With Tersoff (force field), we obtain for GeSi3 (R3m, rhombohedral) (uniaxial strain ε = -2.4% along [0001]) a mean atomic volume of 20.3 Å³ per atom.
With SevenNet-0 (machine-learned potential), we obtain for the calcium cadmium copper oxide Ca3CdCu2O6 (P2/m, monoclinic) a K_0 of 106 GPa.
Calculations on Mo6PtAl (Pm-3) (-0.8% biaxial strain in the (110) plane) with PBEsol yield a D_calc of 11.07 g cm⁻³, an average distance from each atom to its closest neighbor of 2.504 Å, a distance from aluminum to the closest atom in its first coordination shell of 2.737 Å, a longest center-to-vertex distance in the Al coordination polyhedron of 2.766 Å and a perpendicular strain ε_⊥ along the (110) normal of 0.686 %.
With r2SCAN, we obtain for B2 RuSi a density of states within about 0.2 eV of the Fermi energy of 0.110 states/eV per atom.
With MEAM (force field), we obtain for B2 CoAl a mean atomic volume of 11.7 Å³ per atom.
Calculations on NbTiO4 (I-4m2) with PBE yield a density of states within about 0.2 eV of the Fermi energy of 0.585 states/eV per atom, a spin polarization near the Fermi level of 71.75 % and a largest atomic spin magnetic moment of 0.404 μ_B.
Calculations on intermetallic MnPd (R-3m, rhombohedral) with PBE (remark: not the ground state) yield a mean atomic volume of 15.2 Å³ per atom. As measured, MnPd (P4/mmm) has a volume of 14.84 Å³/atom (diffraction).
With rev-vdW-DF2, we obtain for HfSi3C3Sn (P3m1, trigonal) a D_calc of 6.260 g cm⁻³, an average distance from each atom to its closest neighbor of 2.049 Å, a length of lattice vector a of 3.120 Å, a c-axis length of 13.14 Å and an average first-shell bond length around the Hf site of 2.815 Å.
With PET-OMat-S (machine-learned potential), we obtain for hexagonal WC a mean atomic volume of 10.6 Å³ per atom. Measurements on WC (P-6m2) find a volume of 10.38 Å³/atom (300 K, diffraction).
Calculations on the barium zirconium titanium oxide Ba2ZrTiO6 (P4/mmm, tetragonal) (-1.5% (110) biaxial strain) with rigid-ion Morse (force field) yield an energy relative to the unstrained structure of 6.099 meV per atom and an average in-plane stress (tensile positive) of -4.887 GPa.
With PBE, we obtain for Ti2MoAlC2 (P63mc) (at 5 GPa) a density of states within about 0.4 eV of the Fermi energy of 0.348 states/eV per atom.
Calculations on ZrPt3Si3Ge (Pm, monoclinic) with PBEsol yield a distance from zirconium to the closest atom in its first coordination shell of 2.635 Å and a longest center-to-vertex distance in the Zr coordination polyhedron of 3.348 Å.